First-principles data

fluorite ceria, Ce-site W, 1 out of 16 by GGA-PBEsol => lattice constant a 5.372 Å, mean distance from the doped site to its 8 nearest neighbours 2.127 Å, change in volume per atom -1.457 %
CsCl-type PdIn, In-site Ca, 1 out of 16 by r²SCAN => lattice constant a 3.279 Å, mean distance from the doped site to its 8 nearest neighbours 2.933 Å, change in volume per atom 1.156 %
Al3BAs4 (Cm) by r²SCAN => lattice constant a 12.82 Å, lattice constant b 3.843 Å, lattice constant c 6.738 Å, density 3.970 g/cm³, mean distance to the nearest neighbour 2.276 Å, β of the conventional cell 99.49 °
Zr3AlC2 MAX phase, C-site N, 1 out of 16 by r²SCAN => lattice constant a 3.331 Å, lattice constant c 19.89 Å, mean distance from the doped site to its 6 nearest neighbours 2.314 Å, change in volume per atom -0.476 %
Nb4Pt4S15Br (P3m1) by r2SCAN+D3(BJ) => lattice constant a 6.999 Å, lattice constant c 11.13 Å
Cd4ZnS5 (I-4), N substituting for S (next to 4 Cd), 20% N by r²SCAN => lattice constant a 8.834 Å, lattice constant c 5.667 Å, mean distance from the doped site to its 4 nearest neighbours 2.173 Å, change in volume per atom -8.553 %
ordered CdS0.2Se0.2Te0.6 (Cm, #8) by r²SCAN => lattice constant a 7.764 Å, lattice constant b 4.483 Å, lattice constant c 18.50 Å
Sc-Hf-Ga compound Sc2HfGa, thin (110)-oriented layer, film thickness ~9 Å, plane indexed on the ordered lattice by GGA-PBEsol => lattice constant a 4.512 Å, lattice constant b 7.984 Å, mean distance to the nearest neighbour 2.899 Å, height between the outermost atoms 6.834 Å
YInO3 (yttrium indium oxide) (P6_3cm, #185) by r²SCAN => lattice constant a 6.288 Å, lattice constant c 12.27 Å [experiment: a = 6.273, c = 12.256 Å (powder X-ray diffraction)]
Cd2SPo (I-42d, #122), Po-site Bi, 1 out of 8 by r²SCAN => lattice constant a 6.386 Å, lattice constant c 12.25 Å, mean distance from the doped site to its 4 nearest neighbours 2.867 Å, change in volume per atom -0.151 %
W-Ru-Cu compound W2Ru5Cu (Amm2, #38) by r²SCAN => lattice constant a 4.320 Å, lattice constant b 5.470 Å, lattice constant c 9.354 Å, density 14.07 g/cm³, mean distance to the nearest neighbour 2.654 Å, mean distance from W to its 12 nearest neighbours 2.698 Å
Ti-Co compound Ti2Co (Fd-3m, #227), Ti-site W (6-fold site), 1 out of 16 by r²SCAN => lattice constant a 11.17 Å, mean distance from the doped site to its 6 nearest neighbours 2.460 Å, change in volume per atom 0.155 %
alpha-NiMoO4 (C2/m), Co substituting for Mo (site 2 of 2), 1 in 4 by r²SCAN => lattice constant a 9.442 Å, lattice constant b 8.537 Å, lattice constant c 7.633 Å, mean distance from the doped site to its 4 nearest neighbours 1.852 Å, change in volume per atom -3.689 %
titanium chromium telluride (TiCr2Te6) (C2/m, #12) by rVV10 => lattice constant a 14.34 Å, lattice constant b 3.859 Å, lattice constant c 9.219 Å, density 6.238 g/cm³, mean distance to the nearest neighbour 2.734 Å, β of the conventional cell 106.8 °
ordered Si0.5Ge0.5 (Imm2, #44), Ge-site S (next to 4 Si), 1 out of 16 by r²SCAN => lattice constant a 7.855 Å, lattice constant b 7.858 Å, lattice constant c 11.02 Å, mean distance from the doped site to its 4 nearest neighbours 2.460 Å, change in volume per atom -0.355 %
Y5Co2Pt (Fmmm) by r²SCAN => lattice constant a 10.09 Å, lattice constant b 10.09 Å, lattice constant c 14.42 Å